Calculated properties

| Crystal | Space group | Case | Theory | Remark | Result | measured |
|---|---|---|---|---|---|---|
| Gd2O2S | #164 | fixed Er2O2S cell | HISS | - | maximum site-projected spin moment 6.848 Bohr magnetons | unstrained Gd2O2S (P-3m1): ordered moment 6.78 μB (powder, for Gd, 1.8 K, magnetisation plateau above 12 T) |
| Mg3NiO4 | Pm-3m | -3% uniaxial strain along [110] | DD-RSH-CAM | - | maximum site-projected spin moment 1.813 Bohr magnetons | - |
| CaFeO4 | I41/a | - | AM05 | - | maximum site-projected spin moment 1.136 Bohr magnetons | - |
| RuFrCl2F4 | #2 | - | HSE12 | not the ground state | maximum site-projected spin moment 1.888 Bohr magnetons | - |
| Mn4ZnS2Te3 | #160 | - | HSE06 | - | maximum site-projected spin moment 4.654 Bohr magnetons | - |
| spinel V2MgO4 | #227 | +2% biaxial strain parallel to (001) | HSE06 | not the ground state | maximum site-projected spin moment 1.866 Bohr magnetons | V2MgO4 (Fd-3m): ordered moment 0.47 μB (for V, the component along c, at a low temperature, by neutron diffraction, on a single crystal) |
| Tl2MoNaF6 | #225 | +1% biaxial strain parallel to (111) | LDA | - | maximum site-projected spin moment 2.520 Bohr magnetons | - |
| CrBiF6 | #148 | - | TM | - | maximum site-projected spin moment 2.790 Bohr magnetons | - |
| GaVF6 | #148 | +0.75% biaxial strain parallel to (0001) | PBEsol+U+SOC | - | maximum site-projected spin moment 1.884 Bohr magnetons; largest orbital moment magnitude on any atom 0.047 Bohr magnetons | - |
| EuOH | #166 | - | LDA | - | maximum site-projected spin moment 6.108 Bohr magnetons | - |
| Mn2HgCd3Te6 | #156 | - | SCAN+rVV10 | not the ground state | maximum site-projected spin moment 4.428 Bohr magnetons | - |
| Fe2SnI6 | #12 | - | r2SCAN | - | maximum site-projected spin moment 3.566 Bohr magnetons | - |